Simulation summary

With PBEsol, we obtain for orthorhombic SnCd2O4 a mean atomic volume of 12.6 A^3/atom. In experiments on it, the volume is 12.51 Å³/atom (diffraction).
Calculations on D022 Al3Nb [No. 139] with PBE yield a mean atomic volume of 16.0 A^3/atom.
Calculations on HfMoN2 [P-6m2] with PET-OMat-S (machine-learned potential) yield a mean atomic volume of 10.9 A^3/atom.
Calculations on Cd8S4TeSe3 [No. 156] with PET-OMAD-S (machine-learned potential) yield a mean atomic volume of 27.1 A^3/atom.
Calculations on In2Ga2As3Sb [Pmm2] with r2SCAN yield a mean atomic volume of 27.1 A^3/atom.
Calculations on Cs6TeSF2 [Fm-3m] with r2SCAN+D4 yield a mean atomic volume of 37.6 A^3/atom.
Calculations on Cs2K2Ag2SbBi [No. 6] with PBE yield a mean atomic volume of 40.9 A^3/atom.
With PBE, we obtain for CoFe2 [No. 67] a mean atomic volume of 11.5 A^3/atom.
With MACE-MPA-0 (machine-learned potential), we obtain for RuZrSr2O6 [No. 87] a mean atomic volume of 13.5 A^3/atom.
With SevenNet-l3i5+D3(BJ) (machine-learned potential), we obtain for ordered W0.5Mo0.5Se2 [No. 9] a mean atomic volume of 19.8 A^3/atom.
Calculations on Mo2ScCsO8 [No. 164] with r2SCAN yield a mean atomic volume of 19.9 A^3/atom.
Calculations on TaNbMo2As8 [P1] with PET-OMAD-S (machine-learned potential) yield a mean atomic volume of 17.1 A^3/atom.